{"formula": "Ag4Sn3Se8", "sg": "R-3m", "xc": "HSE06 hybrid DFT", "calculated E_gap [eV]": 0.00}
{"formula": "Rh4Co6NiRu intermetallic", "sg": "P-1, #2", "xc": "HSE06 hybrid DFT", "remark": "doubtful: it includes the strain energy of another functional's geometry", "heat of formation [eV/atom]": -0.08}
{"formula": "KLaI4 (potassium lanthanum iodide)", "sg": "P4/mmm, #123", "xc": "LDA+SOC", "elastic stiffness coefficient c13 [GPa]": 10.49, "elastic stiffness coefficient c33 [GPa]": 33.81, "elastic stiffness coefficient c44 [GPa]": 4.99, "ν_VRH": 0.325, "isotropic aggregate VP [km s⁻¹]": 2.759, "S-wave velocity of the polycrystalline material [km s⁻¹]": 1.404}
{"formula": "Cr3FeCo4 intermetallic", "sg": "I4/mmm, #139", "xc": "PET-OMat-S (machine-learned potential)", "polycrystalline shear modulus in the Voigt-Reuss-Hill approximation [GPa]": 126.1, "E_VRH [GPa]": 295.8, "ν_VRH": 0.173, "isotropic aggregate VP [km s⁻¹]": 6.115, "S-wave velocity of the polycrystalline material [km s⁻¹]": 3.847, "elastic-constant Debye temperature TD [K]": 568.6}
{"formula": "WSn2PtS8 (tungsten tin platinum sulfide)", "sg": "P2/m, #10", "xc": "rev-vdW-DF2", "heat of formation [eV/atom]": -0.46}
{"formula": "Re2MoTe6", "sg": "C2/m", "xc": "r2SCAN+rVV10", "average nearest-neighbor distance at the 8-coordinate Re site [angstrom]": 2.816}
{"formula": "Ta2Ni3PdAu2 intermetallic", "sg": "Ibam, #72", "case": "Ibam order with 50% unlike pairs", "xc": "DFT-LDA", "electronic DOS in a window of about ±0.4 eV centered on the Fermi energy [states/eV per atom]": 0.743}
{"formula": "Pb3Cl4Br2", "sg": "P-3m1, #164", "xc": "HSE06 hybrid DFT", "calculated Eg^dir [eV]": 4.086, "polycrystalline shear modulus in the Voigt-Reuss-Hill approximation [GPa]": 9.50, "E_VRH [GPa]": 25.99, "elastic stiffness coefficient c11 [GPa]": 49.50, "elastic stiffness coefficient c12 [GPa]": 26.80, "elastic stiffness coefficient c13 [GPa]": 30.32}
{"formula": "La2Pd2ZnCd intermetallic", "sg": "P-3m1, #164", "xc": "mBEEF", "remark": "doubtful: it includes the strain energy of another functional's geometry", "heat of formation [eV/atom]": -0.69}
{"formula": "Ru6CuRhAl16 intermetallic", "sg": "C2/m, #12", "case": "+2% biaxial strain in the (001) plane", "xc": "PET-OMAD-S (machine-learned potential)", "volume [Å^3/atom]": 14.0}
{"formula": "C16H8F2N2S2", "sg": "P2_1/c, #14", "xc": "rVV10", "ρ [g/cm^3]": 1.640, "average nearest-neighbour interatomic distance [angstrom]": 1.242, "a-axis lattice constant [angstrom]": 8.065, "unit cell dimension b [angstrom]": 6.064, "length of lattice vector c [angstrom]": 14.05, "angle between the a and c axes of the conventional cell [deg]": 103.1}
{"formula": "Ba2CaOsO6 (barium calcium osmium oxide)", "sg": "I4/m, #87", "xc": "SCAN+rVV10", "remark": "not the ground state", "calculated E_gap [eV]": 0.00}
{"formula": "Ti8Co6PdPt intermetallic", "sg": "P2/m, #10", "xc": "AM05", "calculated E_gap [eV]": 0.00}
{"formula": "Ag4CuIn3 intermetallic", "sg": "P3m1, #156", "xc": "DFT (PBEsol)", "heat of formation [eV/atom]": 0.06}
{"formula": "MnFePd2Ni4 intermetallic", "sg": "Pmm2, #25", "xc": "DFT (PBEsol)", "volume [Å^3/atom]": 11.9}
{"formula": "UIrGa5 intermetallic", "sg": "P4/mmm, #123", "xc": "r2SCAN meta-GGA", "remark": "without LO-TO splitting", "highest-frequency Γ mode without LO–TO splitting [cm⁻¹]": 245}
{"formula": "Ca2FeO3Cl", "sg": "P4/nmm, #129", "case": "+1% biaxial strain in the (001) plane", "xc": "SevenNet-l3i5 (machine-learned potential)", "strain energy [meV per atom]": 1.689, "mean in-plane normal stress in the tension-positive convention [GPa]": 1.803}
{"formula": "Mn2Co2Pd2GaAl", "sg": "P-4m2, #115", "xc": "HSE03", "net magnetization [μB/atom]": 1.42}
{"formula": "Pd6HfGe4 (palladium hafnium germanide)", "sg": "P-6m2, #187", "xc": "vdW-DF2", "volume [Å^3/atom]": 18.2}
{"formula": "Pd2Sn", "sg": "P63/mmc", "xc": "r2SCAN-L", "electronic DOS in a window of about ±0.2 eV centered on the Fermi energy [states/eV per atom]": 0.428}
{"formula": "PtPd6Ag intermetallic", "sg": "P4/mmm, #123", "xc": "PET-OMat-S (machine-learned potential)", "lowest optical phonon frequency at Γ (imaginary shown as negative) [cm⁻¹]": 88.93}
{"formula": "MgHfO3 (magnesium hafnium oxide)", "sg": "P4mm, #99", "xc": "r2SCAN meta-GGA", "heat of formation [eV/atom]": -3.17}
{"formula": "Mg2Mo4NiRh5 intermetallic", "sg": "I4/mmm, #139", "case": "+2% biaxial strain in the (001) plane", "xc": "GAM", "electronic DOS in a window of about ±0.4 eV centered on the Fermi energy [states/eV per atom]": 0.781}
{"formula": "Lu3Si5N9O", "sg": "Pbcm, #57", "xc": "SevenNet-0 (machine-learned potential)", "polycrystalline shear modulus in the Voigt-Reuss-Hill approximation [GPa]": 101.2, "E_VRH [GPa]": 254.9, "ν_VRH": 0.259, "isotropic aggregate VP [km s⁻¹]": 6.987, "S-wave velocity of the polycrystalline material [km s⁻¹]": 3.984, "elastic-constant Debye temperature TD [K]": 581.0}
{"formula": "Pb2AgCuS2F2", "sg": "P-4m2, #115", "xc": "PET-MAD-S 1.6 (machine-learned potential)", "lowest optical phonon frequency at Γ (imaginary shown as negative) [cm⁻¹]": -96.42}
{"formula": "Mn2Ga2Si", "sg": "P-3m1", "case": "no spin", "xc": "RPA@PBEsol", "remark": "doubtful: it includes the strain energy of another functional's geometry", "ΔE vs. FM start [meV per Mn atom]": 174.3}
{"formula": "Cu3P (copper phosphide)", "sg": "Pm-3m, #221", "xc": "PET-OMat-S (machine-learned potential)", "volume [Å^3/atom]": 20.7, "lab value": "Cu3P (P63cm): volume = 12.61 Å³/atom (diffraction)"}
{"formula": "Mg3Zn4Se7", "sg": "R3m", "xc": "r2SCAN meta-GGA", "bulk modulus B [GPa]": 58}
{"formula": "CoPt2 intermetallic", "sg": "Immm, #71", "case": "spins up-down-up-down", "xc": "DFT (PBEsol)", "net magnetization [μB/atom]": 0.00}
{"formula": "Ag7Au2 intermetallic", "sg": "I4/mmm, #139", "xc": "r2SCAN meta-GGA", "calculated E_gap [eV]": 0.00}
{"formula": "Ni3N", "sg": "P6322", "xc": "vdW-DF-cx", "electronic DOS in a window of about ±0.2 eV centered on the Fermi energy [states/eV per atom]": 0.616}
{"formula": "Zn2SeO", "sg": "P-4m2, #115", "xc": "PBEsol+U+D4", "polycrystalline shear modulus in the Voigt-Reuss-Hill approximation [GPa]": 30.99, "E_VRH [GPa]": 84.01, "elastic stiffness coefficient c11 [GPa]": 161.1, "elastic stiffness coefficient c12 [GPa]": 75.77, "elastic stiffness coefficient c13 [GPa]": 81.70}